DFT results

Q: What does PBEsol give for rhombohedral AlGaIn5N7 (space group R3m) (uniaxial strain ∥ [0001]: -0.5%)?
A: The V/N is 11.5 Å³/atom.

Task: estimate the PBEsol result for KNbO3 (space group Pm-3m).
Answer: V/N 12.6 Å³/atom
Experimentally, KNbO3 (P4mm) has a volume of 12.98 Å³/atom (diffraction).

Task: estimate the PBEsol result for Ni7Sn (space group P-6m2) (-1.2% biaxial strain in the (0001) plane).
Answer: V/N 11.3 Å³/atom

Q: What does r²SCAN+SOC give for trigonal Sn4Si7C (space group P3m1)?
A: The V/N is 23.2 Å³/atom.

Task: estimate the MACE-MPA-0+D3(BJ) (machine-learned potential) result for orthorhombic Ca3SiO (space group Imma) (uniaxial strain ∥ [100]: -1%).
Answer: V/N 20.6 Å³/atom
Measurements on unstrained Ca3SiO (Pnma) find a volume of 20.98 Å³/atom (diffraction).

Q: What does WC give for orthorhombic chromia (space group Immm) (moments aligned in the same direction)?
A: The V/N is 10.2 Å³/atom.
When Cr2O3 (R-3c) is measured, the volume is 9.64 Å³/atom (diffraction).

Task: estimate the r²SCAN result for orthorhombic Al6Ag2NiMo (space group Amm2).
Answer: V/N 14.9 Å³/atom

Q: What does MACE-MPA-0 (machine-learned potential) give for orthorhombic Li2SiSe2S (space group Cmc21)?
A: The V/N is 22.3 Å³/atom.

Q: What does SevenNet-0 (machine-learned potential) give for Sn3Ge4Si3 (space group Imm2) (-0.75% biaxial strain in the (001) plane)?
A: The V/N is 25.8 Å³/atom.

Task: estimate the r²SCAN result for orthorhombic RhCo3Ru2 (space group Pmm2).
Answer: V/N 12.6 Å³/atom

Task: estimate the r²SCAN result for monoclinic ZnPb5Se6 (space group C2/m) (uniaxial strain ∥ [001]: +3%).
Answer: V/N 28.6 Å³/atom

Q: What does MACE-MPA-0 (machine-learned potential) give for orthorhombic Ga2PdCo2IrMn2 (space group Fmm2)?
A: The V/N is 13.4 Å³/atom.

Task: estimate the r²SCAN result for hexagonal GaNiHf (space group P-62m) (uniaxial strain ∥ [0001]: +1%).
Answer: V/N 15.1 Å³/atom

Task: estimate the HSE06 result for tetragonal NiAg8 (space group I4/mmm) ((001)-plane biaxial strain: +1.5%).
Answer: V/N 17.0 Å³/atom

Task: estimate the MACE-MPA-0 (machine-learned potential) result for tetragonal CdPbTe2 (space group P-4m2).
Answer: V/N 42.8 Å³/atom

Q: What does PBEsol+D3(BJ) give for CsZnP (space group P-6m2) (-0.8% uniaxial strain along [1-100])?
A: The V/N is 26.0 Å³/atom.